DFT results

BaPbCl4 (P4/mmm, no. 123) by LDA → C13 37.63 GPa, C33 79.23 GPa, C44 9.90 GPa, Poisson's ratio (Voigt–Reuss–Hill average) 0.376, longitudinal acoustic velocity (polycrystalline average) 3.800 km s⁻¹, transverse wave speed cT in a polycrystalline solid 1.695 km s⁻¹
9R-barium metasilicate by HSE06+BSE → BSE refractive index at 589 nm 1.974; vs measured: BaSiO3 (P212121): refractive index 1.67
Ti3Cu2In3 (P-62m, no. 189) by rVV10 → formation energy from the elements -0.1 eV atom⁻¹
iron digermanide (FeGe2) (P42/mnm, no. 136) by rSCAN → ΔE (vs. I4/mcm phase) 42.71 meV atom⁻¹
C8H2Cl4O4 (C2/m) by SevenNet-0+D3(BJ) (machine-learned potential) → atomic volume 15 Å³ per atom
TiW2Al6 (C222, no. 21), at 6 GPa by SOGGA → DOS within ~0.2 eV of EF 0.770 states/eV per atom
ordered GeSe0.5Te0.5 (Pmn21, no. 31) by r2SCAN+rVV10 → formation energy from the elements -0.1 eV atom⁻¹
Co5Ni4 (I4/mmm, no. 139), +0.75% shear strain between [001] and [110] by r2SCAN → total magnetic moment per atom 1.3 μ_B/atom
Cr3PtN (P-4m2, no. 115) by r2SCAN → DOS within ~0.4 eV of EF 0.676 states/eV per atom, largest atomic spin magnetic moment 2.637 μB
ordered In0.125Ga0.875Se0.875S0.125 (P3m1, no. 156), at 1.5 GPa by r2SCAN+D3(BJ) → atomic volume 24 Å³ per atom
Pd8Se7S (P1) by PBEsol (remark: doubtful: the average over energy may be far from the value at the Fermi level itself, and can even change the other way) → DOS within ~0.4 eV of EF 0.375 states/eV per atom
β-PbO (Pbcm), +3.6% biaxial strain in the (100) plane by rev-vdW-DF2 → calculated minimum direct band gap 2.219 eV; vs measured: unstrained PbO (P4/nmm): smallest direct gap 2.84 eV (300 K, optical absorption)